DFT results

Compound, Symmetry, Functional, Shear modulus μ [GPa], Tensile modulus [GPa], ν, Density [g cm⁻³], Bulk modulus [GPa], Universal anisotropy index A^U, experiment
Ti₆MnFe, No. 139, r2SCAN, 57.8, 151, 0.31, 5.46, 129, 0.75, -
MgPdAg₂, No. 123, r2SCAN, 42.9, 114, 0.32, 8.75, 108, 0.84, -
Sc2PtZn, P4/mmm, r2SCAN, 51.3, 134, 0.31, 8.13, 116, 0.80, -
Fe₆NiGe, No. 12, r2SCAN, 47.1, 129, 0.37, 8.14, 164, 8.1, -
Li₈PtO₆, No. 148, r2SCAN, 67.9, 168, 0.24, 4.59, 108, 0.25, -
YbGa₂Al₂, No. 139, r2SCAN, 41.6, 104, 0.25, 6.39, 69.9, 0.07, -
BaAgMgF₆, No. 12, r2SCAN, 24.8, 64.7, 0.30, 4.77, 49.4, 1.0, -
Mg2C3, C2/m, r2SCAN, 68.8, 173, 0.25, 2.59, 113, 2.2, "density 2.58 g/cm³ (β, monoclinic), bulk modulus 103 GPa (powder, X-ray diffraction in a diamond anvil cell)"
Mg₃RhIr₂Ga₃, No. 189, r2SCAN, 57.1, 150, 0.31, 9.18, 131, 0.09, -
Na₂Mg(CO₃)₂, No. 148, r2SCAN, 41.5, 105, 0.27, 2.77, 73.1, 1.9, "density 2.737 g/cm³ (eitelite), bulk modulus 71.1 GPa (single crystal, synchrotron single-crystal XRD in a diamond-anvil cell to 13.7 GPa)"
MnNi₆Ga, No. 123, r2SCAN, 92.0, 238, 0.29, 8.90, 193, 1.2, -
Ca₅Mg₃, No. 123, r2SCAN, 14.2, 35.4, 0.25, 1.65, 23.5, 2.5, -
VRuAu, P4/nmm, r2SCAN, 68.9, 185, 0.34, 13, 196, 0.49, -
YCrO₄F, No. 12, r2SCAN, 27.9, 74.8, 0.34, 3.56, 76.5, 3.2, -
Y4Mg5In, C2/m, r2SCAN, 28.2, 70.3, 0.25, 3.73, 46.0, 2.4, -
Ca₂MgPt₃Si₄, No. 115, r2SCAN, 43.6, 116, 0.33, 7.43, 116, 0.25, -
Ni₅RhCu₂, No. 71, r2SCAN, 89.1, 234, 0.31, 9.67, 207, 1.1, -
Ba₄Sr₃Ca₄, No. 12, r2SCAN, 7.3, 18.0, 0.24, 2.74, 11.3, 3.2, -
rhombohedral HoOF, -, r2SCAN, 74.4, 193, 0.30, 8.66, 157, 0.59, HoOF (phase not stated): density 8.4 g/cm³
PdSnSe4, C2/m, r2SCAN+rVV10, 23.6, 60.2, 0.27, 6.41, 38.0, 2.7, -
NiAg2Zn5, I4/mmm, r2SCAN, 33.7, 92.2, 0.37, 8.86, 117, 5.0, -
Na₃Mg₂RuO₆, No. 12, r2SCAN, 77.7, 189, 0.22, 4.09, 111, 0.23, -
potassium rhodizonate (KC₃O₃), -, r2SCAN, 8.1, 21.6, 0.33, 2.05, 18.6, 2.2, -
SrCaNi₄Sn₂, No. 187, r2SCAN, 32.5, 84.2, 0.30, 6.03, 62.2, 2.1, -
Ca4MnN4, P-1, r2SCAN, 41.5, 109, 0.31, 3.36, 92.4, 1.6, -
CsBrF₆, No. 148, r2SCAN, 6.1, 16.0, 0.31, 3.78, 13.9, 3.5, -
Nb₄VGe₃, No. 140, r2SCAN, 107, 270, 0.26, 8.29, 184, 0.15, -
Ag₂ScInO₄, No. 164, r2SCAN, 35.2, 97.0, 0.38, 6.40, 127, 6.8, -
RhIrGa₂, No. 123, r2SCAN, 72.1, 196, 0.36, 13.2, 228, 0.05, -
Ni(SCN)2, C2/m, r2SCAN+rVV10, 16.5, 41.9, 0.27, 2.66, 23.3, 5.5, "bulk modulus 15.6 GPa (295 K, neutron powder diffraction to 6.7 kbar)"
CrPSe₂S₂, No. 12, r2SCAN+rVV10, 15.9, 40.7, 0.28, 3.86, 22.8, 12, -
SrCa2P2, P-3m1, r2SCAN+rVV10, 25.6, 64.6, 0.26, 2.69, 43.6, 0.84, -